DFT results

When trigonal Cd<sub>3</sub>SSe<sub>2</sub> [P31m] is calculated with hybrid DFT (HSE06), the calculated smallest direct gap is 1.665 eV. When Si3C [P-4m2] is calculated with M06-SX, the calculated band gap is 0.00 eV. We ran DFT (PBEsol) on Nb3Te [Pm-3n] and found that its formation energy is -0.24 eV per atom. When tetragonal Al<sub>2</sub>GaBN<sub>4</sub> [I-42m] is calculated with DFT (PBEsol), the long-wavelength refractive index (mean over directions) is 2.285 and the birefringence (extraordinary less ordinary index) is -0.051. When monoclinic Te<sub>4</sub>O<sub>4</sub>SeS<sub>3</sub> [Cm] is calculated with HSE06+D3(BJ), the formation energy is -0.46 eV per atom. When orthorhombic HgNa<sub>2</sub>BrCl<sub>3</sub> [Amm2] is calculated with DFT (r2SCAN), the mean distance from Cl to its 4 nearest neighbours is 2.777 Å. We ran PET-OMat-S (machine-learned potential) on monoclinic Ga<sub>2</sub>AlLa<sub>3</sub>Ba<sub>3</sub>Si<sub>3</sub> [C2] and found that its shear modulus (Hill average) is 12.92 GPa, its Young's modulus (Hill average) is 34.09 GPa, its Poisson's ratio (Hill average) is 0.319, its longitudinal speed of sound in a polycrystal is 3.147 km/s, its transverse speed of sound in a polycrystal is 1.624 km/s and its elastic Debye temperature is 173.3 K. When MgRh2NiC [P4/mmm] (-2.4% biaxial strain in the (110) plane) is calculated with WC, the density of states within about 0.2 eV of the Fermi level is 0.269 states/eV per atom, the energy relative to the unstrained cell is 16.37 meV/atom and the mean in-plane stress, positive in tension is -8.976 GPa. We ran hybrid DFT (HSE06) on Na6OTe2 [Fm-3m] and found that its formation energy is -1.04 eV per atom. We ran vdW-DF-cx on BaSnO3 [Imma] and found that its calculated band gap is 0.85 eV. In experiments on BaSnO3 (perovskite, Pm-3m), the band gap is 3.0 eV (approximate). We ran DFT (LDA) on Si2N2O [Cmc21] and found that its calculated smallest direct gap is 4.969 eV. When orthorhombic Ir<sub>6</sub>Hf<sub>3</sub>MnMg<sub>2</sub> [Immm] is calculated with DFT (PBEsol), the longitudinal speed of sound in a polycrystal is 4.540 km/s, the transverse speed of sound in a polycrystal is 2.335 km/s and the elastic Debye temperature is 311.0 K. When monoclinic VZrO<sub>4</sub> [Pc] is calculated with PBEsol+SOC, the magnetic moment is 0.17 μB per atom. We ran hybrid DFT (HSE06) on MgZnCd5Te7 [Cm] (at 4 GPa) and found that its calculated band gap is 2.07 eV. We ran PET-MAD-S 1.6+D3(BJ) (machine-learned potential) on monoclinic ZnHg<sub>3</sub>Te<sub>4</sub> [Pm] and found that its volume is 33.0 Å³ per atom. When ilmenite cadmium metastannate (+1.2% biaxial strain in the (10-10) plane) is calculated with DFT (r2SCAN), the volume is 13.2 Å³ per atom. When Pb2Ti3O8 [C2/m] is calculated with SevenNet-l3i5 (machine-learned potential), the shear modulus (Hill average) is 31.51 GPa, the Young's modulus (Hill average) is 83.34 GPa, the Poisson's ratio (Hill average) is 0.322, the longitudinal speed of sound in a polycrystal is 4.413 km/s, the transverse speed of sound in a polycrystal is 2.260 km/s and the elastic Debye temperature is 311.2 K. We ran DFT (LDA) on hexagonal ZrTaCN [P6<sub>3</sub>mc] and found that its density of states within about 0.2 eV of the Fermi level is 0.254 states/eV per atom. We ran DFT (r2SCAN) on cubic InIr<sub>3</sub> [Pm-3m] (remark: doubtful) and found that its mean Fermi velocity is 3.354 10⁵ m/s. We ran WC on orthorhombic ThCa<sub>2</sub>Te<sub>2</sub>S<sub>2</sub> [Cmmm] and found that its hole mass (harmonic mean over directions) is 0.392 m_e. We ran DFT (r2SCAN) on orthorhombic In<sub>2</sub>ZnNi<sub>6</sub>Sc<sub>3</sub> [Immm] and found that its highest zone-centre vibration of the computed cell is 265.1 cm⁻¹ and its energy of mixing from ScNi2In and ScNi2Zn in the Fm-3m structure is 7.294 meV/atom. We ran DFT (PBEsol) on monoclinic Ag<sub>2</sub>BaSiTe<sub>3</sub>Se [Cm] and found that its highest zone-centre vibration of the computed cell is 390.1 cm⁻¹. We ran DFT (r2SCAN) on orthorhombic Co<sub>3</sub>Cr<sub>2</sub>VTa<sub>6</sub> [Immm] (remark: doubtful) and found that its density of states within about 0.4 eV of the Fermi level is 0.650 states/eV per atom, its spin polarisation near the Fermi level is 46.32 % and its largest spin moment on one atom is 1.365 μB. We ran DFT (PBEsol) on orthorhombic Y<sub>4</sub>As<sub>3</sub>Sb [Cmmm] and found that its density is 5.841 g/cm³, its mean distance to the nearest neighbour is 2.890 Å, its lattice constant a is 8.280 Å, its lattice constant b is 11.69 Å, its lattice constant c is 4.124 Å and its mean distance from the Y site to its 6 nearest neighbours is 2.923 Å. When SbTaO4 [Pnc2] is calculated with DFT (PBEsol), the volume is 13.3 Å³ per atom. Measurements on SbTaO4 (Pnna) find a volume of 13.37 Å³/atom (diffraction). We ran DFT (r2SCAN) on rhombohedral ZnMgO<sub>2</sub> [R-3m] and found that its volume is 9.5 Å³ per atom. We ran SCAN on tetragonal AgMgRbTe<sub>2</sub> [I-4m2] (+1% uniaxial strain along [001]) and found that its calculated smallest direct gap is 1.924 eV. We ran hybrid DFT (HSE06) on rhombohedral CuV<sub>2</sub>C [R-3m] and found that its density of states within about 0.2 eV of the Fermi level is 0.566 states/eV per atom and its mean Fermi velocity is 3.830 10⁵ m/s. When Al2NP [P3m1] is calculated with DFT (PBEsol), the elastic constant C44 is 44.00 GPa, the Poisson's ratio (Hill average) is 0.301, the Vickers hardness (empirical estimate) is 8.125 GPa, the longitudinal speed of sound in a polycrystal is 8.292 km/s, the transverse speed of sound in a polycrystal is 4.428 km/s and the elastic Debye temperature is 597.5 K. We ran DFT (PBEsol) on Sr2ScNbO6 [Fm-3m] and found that its bulk modulus is 164 GPa. We ran DFT (PBEsol) on Ca3YLu2Ni6 [Cmmm] and found that its formation energy is -0.21 eV per atom. We ran CAM-B3LYP+SOC on tetragonal CdCuAgSiTe<sub>4</sub> [I-4] and found that its calculated band gap is 3.25 eV.